Calculated properties

Compound, Space group, Case, experimental value, Functional, Remark, Result
Rb4K2Mn2O5, "P42/mnm, no. 136", -, -, PBE+U, -, largest single-site spin moment (m_max) 4.400 Bohr magnetons
palladium ditelluride (PdTe2), -, ultrathin sheet, -, HSE06@PBE, -, ionization energy 5.63 eV
AgInV2O6, P4/mmm, -, -, rSCAN, -, "near-Fermi-level density of states (DOS, window half-width ≈ 0.2 eV) 0.288 states/eV per atom; spin polarisation of the electronic states near the Fermi level 44.54 %"
lead sulfide (PbS), "F-43m, no. 216", -, "PbS (rocksalt, Fm-3m): smallest direct gap = 0.41 eV (300 K)", r²SCAN, -, theoretical minimum direct energy gap 1.408 eV
ErCo6Ge6, "P6/mmm, no. 191", -, -, GGA-PBE, 4f levels left out, "theoretical band gap on the k-point mesh, which may exceed the true gap (0 if below 0.1 eV) 0.00 eV"
ZrHfCu2, Pmma, at 8 GPa, -, GGA-PBE, "doubtful: the k-mesh, or the interpolation on it, may be too coarse", DOS(EF) 0.899 states/eV per atom
indium(I) iodide (InI), -, ultrathin sheet, -, HSE06@PBE, -, theoretical energy band gap 2.72 eV
yttrium tantalate (YTaO4), "P-4m2, no. 115", at a pressure of 2 GPa, "YTaO4 (C2/c) at ambient pressure: optical gap = 5.0 eV (single crystal, absorption edge from Tauc plots of polarized transmittance)", GW (G₀W₀@LDA), -, theoretical minimum direct energy gap 4.450 eV
AuSbPBr, P3m1, at 2 GPa, -, PBE+D3(BJ), -, volume 24.2 A^3/atom
zinc oxide (ZnO), -, ultrathin sheet, -, HSE, -, electron affinity 3.02 eV
AlLuO3, "P3m1, no. 156", -, -, revPBE, -, formation enthalpy -2.96 eV per atom
CdSiCS, P3m1, -1% uniaxial strain along [0001], -, GGA-PBEsol, -, directional harmonic mean hole mass ⟨1/mh*⟩⁻¹ 0.475 m0; energy difference ΔE with respect to the unstrained lattice 1.539 meV per atom; uniaxial stress (tension positive) -3.062 GPa
Sr2BiTaO6, "Pmm2, no. 25", using the Ba2BiTaO6 cell parameters, -, HSE06@PBE, -, theoretical energy band gap 2.87 eV
ordered Cd0.5Zn0.5O, "P-4m2, no. 115", -, -, DFT-LDA, -, C44 37.68 GPa; isotropic Poisson ratio (VRH) 0.420; vL (polycrystal) 5.111 km s⁻¹; polycrystalline shear wave velocity 1.897 km s⁻¹; Debye temperature (elastic) 269.6 K
Sc2GaAlN4, P4/mmm, -, -, GGA-PBEsol, -, volume 10.2 A^3/atom
SnGeHf2O8, Cmm2, at 4 GPa, -, GGA-PBE, -, me* 0.42 m0